{"compound": "EuCd2Sb2", "space_group": "#164", "system": "pressure: 6 GPa", "method": "GGA-PBE", "density [g/cm³]": 7.651, "mean distance to the nearest neighbour [Å]": 2.899, "mean distance from the Cd site to its 7 nearest neighbours [Å]": 3.057}
{"compound": "B2 MgAu", "space_group": "#221", "system": "+3% biaxial strain in (111), no Poisson relaxation", "method": "revPBE+D3(BJ)", "computed band gap [eV]": 0.00}
{"compound": "Sc2InGaSe6", "space_group": "#164", "method": "SevenNet-l3i5 (machine-learned potential)", "remark": "without LO-TO splitting", "highest zone-center phonon [cm⁻¹]": 271}
{"compound": "rutile GeO2", "space_group": "#136", "method": "PET-OMAD-S (machine-learned potential)", "bulk modulus [GPa]": 228, "observed": "bulk modulus = 259 GPa (single crystal, ultrasonics)"}
{"compound": "ZrAgTeSe", "space_group": "#160", "system": "pressure: 8 GPa", "method": "GGA-PBEsol", "lattice constant a [Å]": 3.629, "lattice constant c [Å]": 21.91, "density [g/cm³]": 8.087, "mean distance to the nearest neighbour [Å]": 2.731}
{"compound": "MnS2", "space_group": "Pnnm", "system": "+1.5% uniaxial strain along [100], other dimensions held", "method": "r²SCAN", "magnetic moment [μB per atom]": 0.00}
{"compound": "AlN", "space_group": "F-43m", "system": "+1% uniaxial strain along [001]", "method": "GGA-PBE", "static dielectric constant": 8.6, "observed": "AlN (F-43m): static permittivity = 8.07 (film, from the ellipsometric dielectric function)"}
{"compound": "C2Si", "space_group": "#156", "method": "GGA-PBE", "density [g/cm³]": 3.202, "mean distance to the nearest neighbour [Å]": 1.726, "lattice constant a [Å]": 2.942, "lattice constant c [Å]": 7.212, "mean distance from the C site to its 4 nearest neighbours [Å]": 1.782}
{"compound": "InAl2Bi3", "space_group": "P3m1", "system": "on the lattice of InAl2Sb3", "method": "r²SCAN+rVV10", "remark": "doubtful", "density of states within about 0.2 eV of the Fermi level [states/eV per atom]": 0.464}
{"compound": "Ga4SbAs3", "space_group": "#156", "method": "RPBE+D3", "volume [Å³ per atom]": 25.0}
{"compound": "rock salt CdTe", "space_group": "#225", "system": "-0.75% uniaxial deformation along [110]", "method": "DFT-LDA", "density of states within about 0.2 eV of the Fermi level [states/eV per atom]": 0.473, "mean Fermi velocity [10⁵ m/s]": 5.705}
{"compound": "CdHg2Zn2Te5", "space_group": "Imm2", "system": "+0.75% uniaxial strain along [100]", "method": "PET-OMAD-S+D3(BJ) (machine-learned potential)", "volume [Å³ per atom]": 30.7}
{"compound": "Ba6PtSnO2", "space_group": "#123", "method": "DFT-LDA", "density of states within about 0.2 eV of the Fermi level [states/eV per atom]": 0.579}
{"compound": "Na2CoO2", "space_group": "C2/c", "method": "PBE+U", "formation energy [eV per atom]": -1.45}
{"compound": "Ag2Cu7Sn2Bi", "space_group": "P3m1", "method": "SevenNet-l3i5 (machine-learned potential)", "remark": "doubtful: it relaxed to a cell whose proportions differ from the given one's by over 8%; without LO-TO splitting", "highest zone-center phonon [cm⁻¹]": 187}
{"compound": "SnPtS4", "space_group": "#12", "method": "r²SCAN+rVV10", "density [g/cm³]": 5.749, "mean distance to the nearest neighbour [Å]": 2.424, "lattice constant a [Å]": 12.92, "lattice constant b [Å]": 3.600, "lattice constant c [Å]": 6.230, "β of the conventional cell [°]": 118.2}
{"compound": "Ba2Cu2PSb", "space_group": "#187", "system": "+1% isotropic strain within the (0001) plane", "method": "GGA-PBEsol", "lattice constant a [Å]": 4.392, "lattice constant c [Å]": 9.301, "density [g/cm³]": 5.927, "mean distance to the nearest neighbour [Å]": 2.805, "shortest distance from Ba to its first shell of neighbours [Å]": 3.345, "longest distance from Ba to its first shell of neighbours [Å]": 3.539}
{"compound": "WMoS2Se2", "space_group": "#156", "system": "+2% biaxial strain in (0001), no Poisson relaxation", "method": "PET-OMat-S+D3(BJ) (machine-learned potential)", "lowest optical phonon at the zone centre (negative if imaginary) [cm⁻¹]": 14.47}
{"compound": "Cd5MgS2Se4", "space_group": "P3m1", "method": "PET-OMat-S (machine-learned potential)", "shear modulus (Hill average) [GPa]": 16.01, "Young's modulus (Hill average) [GPa]": 43.12, "elastic constant C11 [GPa]": 68.93, "elastic constant C12 [GPa]": 38.61, "elastic constant C13 [GPa]": 32.44, "elastic constant C33 [GPa]": 77.45}
{"compound": "1T-SnSe2", "system": "+1% uniaxial deformation along [1-100]", "method": "HSE06@PBE", "computed smallest direct gap [eV]": 1.351, "observed": "unstrained SnSe2 (CdI2 type, P-3m1): smallest direct gap = 1.97 eV (single crystal, 77 K, allowed direct transitions, optical absorption edge)"}
{"compound": "ZrTiCo2As2", "space_group": "#115", "method": "PET-OMat-S+D3(BJ) (machine-learned potential)", "bulk modulus [GPa]": 161}
{"compound": "Al3P2As", "space_group": "#156", "system": "uniaxial [0001] strain of +1.5%, laterally clamped", "method": "DFT-LDA", "remark": "without LO-TO splitting", "highest zone-center phonon [cm⁻¹]": 431}
{"compound": "beta′-AgZn", "system": "sheared by +2.25% between the [001] and [110] axes", "method": "LDA+SOC", "computed band gap [eV]": 0.00, "observed": "unstrained AgZn (phase not stated): band gap = 0 eV (metallic, no gap)"}
{"compound": "ZnGeN2", "space_group": "#156", "method": "DFT-LDA", "remark": "doubtful: it includes the strain energy of another functional's geometry", "formation energy [eV per atom]": -0.29}